Calculated properties

| Formula | Space group | Case | observed | Theory | Remark | Result |
|---|---|---|---|---|---|---|
| CsKTe | R-3m | - | - | DFT (r2SCAN) | - | E_form -1.2 eV/atom |
| RhIn | P63/mmc | - | RhIn (Pm-3m): volume = 16.32 Å³/atom (diffraction) | DFT (LDA) | - | V/N 18 A^3/atom |
| Cd4Zn3Se7 | R3m | - | - | DFT-PBEsol | without LO-TO splitting | maximum zone-center phonon frequency (no LO-TO splitting) 232 1/cm |
| Mg5ZnO6 | P2/m | - | - | PET-OMat-S (machine-learned potential) | - | V/N 10 A^3/atom |
| ZrSi2C3 | Imm2 | - | - | DFT (r2SCAN) | - | minimum optical phonon frequency ω_min at the Γ point (imaginary modes negative) 177.1 1/cm |
| ordered Hg0.5Zn0.5SnP2 | I-4 | - | - | mBEEF | - | calculated bandgap energy 0.7 eV |
| B2BrI5 | Pm | at 4 GPa | - | HSE06+D3 | without LO-TO splitting | maximum zone-center phonon frequency (no LO-TO splitting) 785 1/cm |
| AgInTe2 | P-4m2 | - | AgInTe2 (I-42d): smallest direct gap = 1.12 eV (300 K, absorption) | LAK | - | calculated Eg^dir 0.297 eV |